DFT results

At the r2SCAN+rVV10 level, rhombohedral MgCd₄Se₅ in R3m shows a mh* (ab plane) of 0.75 m_e and an effective hole mass along the crystallographic c axis of 12 m_e.

According to r2SCAN, monoclinic TiTa₂NbC₄ in P2/m has an ε′(633 nm) of -2.0 and an Im(ε) at 633 nm of 8.9.

At the r2SCAN+U+rVV10 shifted to the HSE06 gap level, triclinic Ni(AsF₆)₂ in P-1 shows a static refractive index n(0) of 1.49, a high-frequency dielectric constant of 2.23, a 589 nm refractive index of 1.50, a long-wavelength birefringence of 0.004, an optical birefringence at 589 nm of 0.004 and an Abbe coefficient of 78.

At the r2SCAN level, Sr6Pt2N in P21/c shows a modulus of rigidity of 15.5 GPa, a Young's modulus of elasticity of 40.2 GPa, a transverse contraction ratio of 0.29, a calculated density of 5.46 g/cm3, a bulk modulus B of 31.7 GPa and a universal anisotropy index A^U of 0.52.

At the r2SCAN+rVV10 level, rhombohedral LaHBrCl in R3m shows a Cl-site Vzz of -0.25 ×10²¹ V/m², a η of the EFG at Cl of 0.00, an unsigned quadrupole coupling constant (QCC) of Cl of 0.503 MHz and a highest nuclear quadrupole resonance frequency of chlorine of 0.251 MHz.

According to r2SCAN+rVV10, monoclinic TiAs₂Te₆ in C2/m has a mean Bader effective charge QB of Ti of 1.48 e, a mean Bader effective charge QB of As of 0.16 e and a mean Bader effective charge QB of Te of -0.30 e.

At the r2SCAN level, trigonal BaSrCd₂O₂S₂ in P3m1 shows a mean Bader effective charge QB of Ba of 1.51 e, a mean Bader effective charge QB of Sr of 1.59 e, a mean Bader effective charge QB of Cd of 0.95 e, a mean Bader effective charge QB of O of -1.38 e and a mean Bader effective charge QB of S of -1.12 e.

According to r2SCAN, orthorhombic Y₂BiFeO₇ in Imma has a site-averaged Fe spin moment (incl. induced contributions) of 4.84 μ_B.

According to r2SCAN+U, trigonal KSnMoF₆ in P3 has a mean atoms-in-molecules (AIM) basin volume for K of 18.4 Å³, a mean atoms-in-molecules (AIM) basin volume for Sn of 20.8 Å³, a mean atoms-in-molecules (AIM) basin volume for Mo of 13.8 Å³ and a mean atoms-in-molecules (AIM) basin volume for F of 14.5 Å³.

At the r2SCAN level, monoclinic Cu₂Si₂As₃P in C2 shows an imaginary part of the interband dielectric function at 0.5 eV of 48, an imaginary part of the interband dielectric function at 0.75 eV of 21, an imaginary part of the interband dielectric function at 1 eV of 12, an imaginary part of the interband dielectric function at 1.25 eV of 8.7, an imaginary part of the interband dielectric function at 1.5 eV of 9.3 and an imaginary part of the interband dielectric function at 2 eV of 2.6.

At the r2SCAN with spin–orbit coupling level, orthorhombic CrOF in Pmmn shows a magnetic anisotropy constant K of 0.23 MJ/m³ and an E_MCA of 0.046 meV per magnetic atom.

At the r2SCAN level, orthorhombic Pd₄PtSn in Cmmm shows a density of states at the Fermi energy including spin-orbit interaction of 0.59 per eV per atom.

At the r2SCAN+rVV10 level, monoclinic Cs₃Ca₂US₆ in C2/m shows a Ca-site Vzz of 1.11 ×10²¹ V/m², a η of the EFG at Ca of 0.21, an unsigned quadrupole coupling constant (QCC) of Ca of 1.10 MHz and a highest nuclear quadrupole resonance frequency of calcium of 0.234 MHz.

At the r2SCAN shifted to the HSE06 gap level, tetragonal BaPb₂IF₅ in P4/nmm shows a RI at 589 nm (polarization ⊥ c) of 2.07 and a nc(589 nm) of 2.00.

According to r2SCAN, tetragonal PrIrP in I4₁md has an interband ε2 averaged over 800–2500 nm of 26.

According to r2SCAN+rVV10, GaPuCl5 in C2/c has a density of states effective mass for electrons of 1.2 m_e, an electron effective density of states (Nc) at 300 K of 3.1e+19 per cm³, a spacing of the two lowest conduction bands in the spin channel of the CBM of 0.05 eV, a mh* of 4.9 m_e, a DOS effective mass m*_DOS (holes) of 4.2 m_e and an effective density of states in the valence band at 300 K of 2.2e+20 per cm³.

According to r2SCAN shifted to the HSE06 gap with spin–orbit coupling, orthorhombic Pb₅ZnGa₆S₁₅ in Ama2 has a static refractive index n(0) of 2.68, a high-frequency dielectric constant of 7.17, a 589 nm refractive index of 2.95, a long-wavelength birefringence of 0.070, an optical birefringence at 589 nm of 0.116 and a photon energy at which the direct absorption coefficient reaches 1 μm⁻¹ of 2.70 eV.

Measurements on La2Ti2O7 (P21) find a volume of 12.65 Å³/atom (diffraction). At the r2SCAN level, La2Ti2O7 in C2/m shows a V/N of 16.5 Å³/atom.

According to r2SCAN with spin–orbit coupling, monoclinic Li₃Mg(CO₃)(PO₄) in P2₁ has a r²SCAN bandgap including SOC of 6.34 eV.

According to r2SCAN, hexagonal LaTaGe₃ in P6₃/mmc has a number of 5d electrons per lanthanum atom in filled states of 2.1, an occupied La 5d band center relative to the Fermi level of -3.51 eV, a number of 4f electrons per lanthanum atom in filled states of 0.2, an occupied La 4f band center relative to the Fermi level of -1.60 eV, a number of 5d electrons per tantalum atom in filled states of 4.2 and an occupied Ta 5d band center relative to the Fermi level of -2.66 eV.

According to r2SCAN, tetragonal BaLa₂PdO₅ in P4/mbm has a number of 4d electrons per palladium atom in filled states of 8.5, a Pd 4d-band center vs. VBM (occupied states) of -2.19 eV, a number of 2p electrons per oxygen atom in filled states of 4.9 and an O 2p-band center vs. VBM (occupied states) of -2.30 eV.

At the r2SCAN+rVV10 level, tetragonal Ba₈PdBi₅ in I-4 (remark: metallic, and in good metals electrons carry most of the heat) shows a K/μ of 2.15, a longitudinal sound velocity of 2.61 km/s, a speed of sound (transverse waves) of 1.40 km/s, a mean sound speed of 1.56 km/s, a Debye temperature (ΘD) of 135 K and a lower limit of lattice thermal conductivity of 0.25 W/(m·K).

According to r2SCAN, orthorhombic HfMnAl in Amm2 has a computed band gap including spin-orbit coupling of 0.00 eV.

According to r2SCAN, tetragonal Co₄NiPt₄ in I4/mmm has a V/N of 13.0 Å³/atom.